* BaMn<sub>2</sub>PAs (space group #107): MACE-MPA-0 (machine-learned potential) bulk modulus 80 GPa
* C14H4S12 (space group P-1), +2.4% biaxial strain in the (010) plane: r2SCAN+D3(BJ) volume per atom 15.6 Å³ per atom [experiment: unstrained C14H4S12 (P-1): volume 15.67 Å³/atom (292 K, diffraction)]
* Ru5Pd2Si2Ge2 (space group P3m1): GGA-PBEsol E<sub>form</sub> -0.22 eV per atom
* titanium(II) chloride (space group #42), -0.5% biaxial strain in the (010) plane: r2SCAN+rVV10 (remark: doubtful) direction-averaged hole mass m<sub>h</sub> (harmonic mean) 0.891 m₀
* CGeSi (space group #164): GGA-PBEsol volume per atom 15.9 Å³ per atom
* RaSb<sub>2</sub>O<sub>6</sub> (space group #162): LAK volume per atom 16.6 Å³ per atom
* HgGaSbTe (space group #160): GGA-PBEsol isotropic shear modulus μ (Hill approximation) 21.07 GPa, aggregate Young's modulus Y (VRH) 54.83 GPa, C11 74.39 GPa, C12 29.43 GPa, C13 29.08 GPa, C33 91.34 GPa
* CrPd9Ag2 (space group P4/mmm), no spin: vdW-DF-cx (remark: doubtful: it includes the strain energy of another functional's geometry) energy relative to the FM-initialized state 524.2 meV per Cr atom
* hexagonal tungstia (space group #191), +1.12% shear strain between [1-100] and [0001]: GGA-PBEsol (remark: doubtful) direction-averaged hole mass m<sub>h</sub> (harmonic mean) 1.866 m₀
* Sr2Ga2Bi (space group Cmmm): r²SCAN density of states within about 0.2 eV of the Fermi energy 0.498 states/eV per atom
* Sn3Pb2Si3 (space group P3m1), at 2 GPa: GGA-PBEsol calculated energy band gap 0.00 eV
* MgZn<sub>3</sub>STe<sub>3</sub> (space group #38), -1% uniaxial strain along [100]: GGA-PBEsol direction-averaged hole mass m<sub>h</sub> (harmonic mean) 0.218 m₀, strain energy E<sub>s</sub> 0.529 meV/atom, uniaxial stress σ (positive in tension) -0.583 GPa
* PbCd<sub>2</sub>SSe<sub>2</sub> (space group #156): HSE calculated energy band gap 0.79 eV
* CuAl2-type dichromium boride, at 4.5 GPa: GGA-PBEsol volume per atom 9.0 Å³ per atom [experiment: Cr2B (I4/mcm) at ambient pressure: volume 9.67 Å³/atom (diffraction)]
* Ca2HfGeO6 (space group I4/m): GGA-PBEsol effective mass of electrons 0.54 m₀
* LiSeAsS (space group Cm), +1% biaxial strain in the (100) plane: GAM effective mass of electrons 0.18 m₀
* Pb<sub>4</sub>Ga<sub>4</sub>GeS<sub>12</sub> (space group #114): r²SCAN calculated energy band gap 2.68 eV [experiment: band gap 2.35 eV (tetragonal, approximate)]
* Ti5Cu3Ga2 (space group P3m1): GGA-PBEsol magnetization M 0.03 μB per atom
* Cd<sub>2</sub>PtSSe<sub>2</sub> (space group #164): PET-OMAD-S (machine-learned potential) E<sub>form</sub> -0.35 eV per atom
* MgSnSe<sub>2</sub> (space group #129): r²SCAN (remark: doubtful) threshold energy for strong absorption (10 per micrometer) 0.977 eV, extinction coefficient k at 589 nm 2.413
* In<sub>3</sub>Ga<sub>4</sub>P<sub>6</sub>As (space group #160), +2% biaxial strain in the (0001) plane: HSE volume per atom 23.7 Å³ per atom
* Pb<sub>2</sub>Si<sub>3</sub>O<sub>8</sub> (space group #12): GGA-PBEsol (remark: doubtful: it relaxed to a cell whose proportions differ from the given one's by over 8%) volume per atom 12.5 Å³ per atom
* scheelite-type YVO4 (space group I41/a): HSE calculated energy band gap 4.49 eV [experiment: YVO4 (I41/amd): band gap 3.8 eV]
* Ti₂SSeTe₂ (space group R3m, #160), on the lattice of Mo2SSeTe2: GAM calculated energy band gap 0.00 eV